DFT results

Within HSE06@PBE, the (001) surface of Ge4Si (space group C2/m) (11.0 Å film, hydrogen-capped) is found to have a theoretical smallest direct gap of 1.831 eV. As measured, Si0.2Ge0.8 (hexagonal (lonsdaleite, 2H) random alloy, P63/mmc) has a band gap of 0.57 eV (nanostructure, 4 K, photoluminescence).